cubic BaPdGa (#198) / r²SCAN / width of the hyperbolic range of photon energy 0.00 eV / chroma C* 10 / lightness L* 79 / redness a* -5 / yellowness b* 9 / least plasma energy over polarisations 3.07 eV
tetragonal Hg(CN)2 (#122) / r2SCAN+rVV10 / volume 19.6 Å³ per atom [experiment: volume = 20.64 Å³/atom (diffraction)]
half-Heusler NbRuSb (#216) / r2SCAN with independent particles and HSE06's gap, at long wavelengths / long-wave birefringence by independent particles 0.000 / long-wave refractive index by independent particles 4.19
HfZrN2 (P4/mmm) / r2SCAN with the coupling to phonons / Sommerfeld coefficient γ in r2SCAN 5.55 mJ/(mol K²)
Sc4Se3S2 (C2/m) / GGA-PBEsol / shear modulus 44 GPa / Young's modulus 109 GPa
BeCdSi2P4 (I-4) / r2SCANh / formation energy -0.34 eV per atom
hexagonal SrCuBi (#194) / GGA-PBEsol / volume 26.7 Å³ per atom
brownmillerite-type Sr2In2O5 / HSE06 / theoretical band gap 2.31 eV
monoclinic La2Cu7Ga3 (#10) / r²SCAN / volume 16.4 Å³ per atom
monoclinic CaMnSi2O6 (#15) / r2SCAN+U / density 3.55 g/cm³ / energy above competing phases 0 meV/atom [experiment: density = 3.45 g/cm³ (johannsenite)]
tetragonal Mg2ZrIn4 (#139) / r²SCAN / formation energy -0.18 eV per atom
PrNdSb (I4/mmm) / r2SCAN, from the optical spectrum / plasma energy of the free electrons 3.04 eV